Benchmark for HoHg2 (P6/mmm)

Volume. Measurements give 23.07 Å³/atom (diffraction). Calculations give 22.58 Å³/atom with GGA-PBEsol, 24.07 Å³/atom with GGA-PBE and 23.36 Å³/atom with r²SCAN.